Calculated properties

## O5TaV (space group Cmcm, No. 63), external pressure of 4 GPa
DFT-PBEsol results
volume: 15 Å³ per atom
experimental value: O5TaV (Pnma) at ambient pressure: volume 16.19 Å³/atom (diffraction)

## MnO3Sb (space group I4mm, No. 107)
rev-vdW-DF2 results
volume: 12 Å³ per atom

## TiO2 (titania) (space group P3_121, No. 152)
DFT-PBE results
volume: 20 Å³ per atom
experimental value: TiO2 (P42/mnm): volume 10.38 Å³/atom (diffraction)

## CdS2Sn (space group P4mm, No. 99)
DFT (LDA) results
volume: 23 Å³ per atom

## HfZrSiGe (space group Pm), +1% biaxial strain in the (001) plane
PET-MAD-S 1.6 (machine-learned potential) results
volume: 18 Å³ per atom

## ordered BaZr0.5Ti0.5O3 (space group P4/mmm, No. 123)
WC results
volume: 14 Å³ per atom

## α-cristobalite silicon dioxide, (001) biaxial strain, ε = -1.5%
PET-OMAD-S (machine-learned potential) results
volume: 14 Å³ per atom
experimental value: unstrained SiO2 (P41212): volume 14.40 Å³/atom (338 K, diffraction)

## ordered Al0.75In0.25 (space group Pm-3m, No. 221)
PBE+SOC results
volume: 19 Å³ per atom

## SrSi2 (space group P4132), +1.5% biaxial strain in the (001) plane
DFT-PBEsol results
volume: 23 Å³ per atom
experimental value: unstrained SrSi2 (P4332): volume 23.26 Å³/atom (diffraction)

## O5SbTa (space group I4mm, No. 107), external pressure of 2.5 GPa
PET-OMat-S (machine-learned potential) results
volume: 18 Å³ per atom

## CdCsSb (space group P4/nmm, No. 129)
r2SCAN+D4 results
volume: 37 Å³ per atom

## N2TaV (space group P-6, No. 174)
DFT-PBE results
volume: 10 Å³ per atom

## Ge3SiSn2 (space group Cm, No. 8)
GFN1-xTB (tight binding) results
volume: 26 Å³ per atom

## manganese aluminum oxide spinel (space group Fd-3m, No. 227), (001) biaxial strain, ε = -2.4%
SevenNet-0 (machine-learned potential) results
volume: 10 Å³ per atom

## Sr2RuNbO6 (space group P4/mmm), at 1.5 GPa
MACE-MPA-0 (machine-learned potential) results
volume: 13 Å³ per atom

## graphite (carbon) (space group P6_3/mmc, No. 194), (0001) biaxial strain, ε = +0.5%
GFN1-xTB (tight binding) results
volume: 9 Å³ per atom
experimental value: unstrained C (P63/mmc): volume 8.82 Å³/atom (diffraction)

## ordered NaTa0.5Nb0.5O3 (space group R-3, No. 148)
DFT-PBE results
volume: 12 Å³ per atom

## 4H-elemental silicon (space group P6_3/mmc, No. 194)
GFN1-xTB (tight binding) results
volume: 22 Å³ per atom
experimental value: Si (Fd-3m): volume 20.02 Å³/atom (298 K, diffraction)

## ScTaO4 (space group P-4m2)
SevenNet-l3i5 (machine-learned potential) results
volume: 11 Å³ per atom

## N5Sc4Y (space group I4/m, No. 87), (110) biaxial strain, ε = -2%
DFT-PBEsol results
volume: 11 Å³ per atom

## Ti4VN5 (space group R-3m), +0.75% biaxial strain in the (11-20) plane
MACE-MPA-0 (machine-learned potential) results
volume: 9 Å³ per atom

## GdRu2 (space group Fd-3m), -2.4% biaxial strain in the (001) plane
DFT (LDA) results
volume: 17 Å³ per atom

## AgCuS2 (space group P2_1/c, No. 14), (001) biaxial strain, ε = -0.75%
PET-OMat-S (machine-learned potential) results
remark: doubtful: it relaxed to a cell whose proportions differ from the given one's by over 8%
volume: 19 Å³ per atom

## SScSeTl (space group R3m, No. 160)
SevenNet-l3i5 (machine-learned potential) results
volume: 25 Å³ per atom